formula & space group & theory & remark & result & observed \\
\hline
CoIrPtRu & P4mm, no. 99 & DFT-PBE & - & density of states within about 0.2 eV of the Fermi level 1.142 states/eV per atom; mean Fermi velocity 3.653 10⁵ m/s; spin polarisation near the Fermi level -27.55 %; largest spin moment on one atom 1.440 μB & - \\
SrAl2TiO6 & P4/mmm & AM05 & doubtful: it includes the strain energy of another functional's geometry & formation energy -2.79 eV per atom & - \\
CaMn$_2$O$_4$ & I4$_1$/a, no. 88 & DFT-r2SCAN & not the ground state & largest spin moment on one atom 3.677 μB & CaMn2O4 (orthorhombic, Pbcm): ordered moment = 3.6 μB (for Mn, 4.2 K) \\
HfN$_4$Si$_2$ & Pm, no. 6 & PET-MAD-S 1.6 (machine-learned potential) & - & formation energy -1.25 eV per atom & - \\
cubic O$_3$SnTi & - & DFT (LDA) & without LO-TO splitting & highest zone-center phonon 524 cm⁻¹ & O3SnTi (R-3): highest zone-centre phonon = 706 cm⁻¹ (powder, 300 K, Raman) \\
C$_6$Si$_5$Sn & P3m1, no. 156 & PBE+D3 & - & calculated smallest direct gap 2.391 eV & - \\
O$_2$Ti & Pnma, no. 62 & DFT-PBEsol & - & longest distance from Ti to its first shell of neighbours 1.981 Å & - \\
Sn3Si5 & Cm & DFT-PBE & - & density of states within about 0.2 eV of the Fermi level 0.141 states/eV per atom & - \\